vdW-DF3-opt2 predicts that W5Si3-type V5Si3 has an enthalpy of formation of -0.57 eV/atom. Measurements on V5Si3 (I4/mcm) find a formation enthalpy of -395 kJ/mol. AM05 predicts that C15 LaRu2 in Fd-3m has an a of 7.589 Å. In the lab, it shows a = 7.703 Å (diffraction). LDA predicts that orthorhombic SiS2 has an enthalpy of formation of -0.65 eV/atom. In the lab, it shows a formation enthalpy of -250.6 kJ/mol (298 K). HSEsol predicts that Ba3Cr2O8 in No. 166 (remark: in its own antiferromagnetic order) has a magnetic moment per atom of 0.00 μB per atom. LC-ωPBE predicts that natrotantite (Na2Ta4O11) (based on the r2SCAN crystal structure) has a calculated VBM–CBM gap of 10.51 eV. Experimentally, it has a band gap of 4.3 eV (powder). MS2 predicts that rutile SnO2 in No. 136 has an enthalpy of formation of -1.72 eV/atom. As measured, it has a formation enthalpy of -580.7 kJ/mol, or -2.006 eV/atom (tetragonal, 298 K). PBE+D3 predicts that zinc-blende MnS (remark: D3 may have made this false) has a zone-centre transverse optical phonon frequency of 310 cm-1. rev-vdW-DF2 gives C49 ZrSi2 an enthalpy of formation of -0.68 eV/atom. Measurements on ZrSi2 (Cmcm) find a formation enthalpy of -159 kJ/mol (C49, 298 K).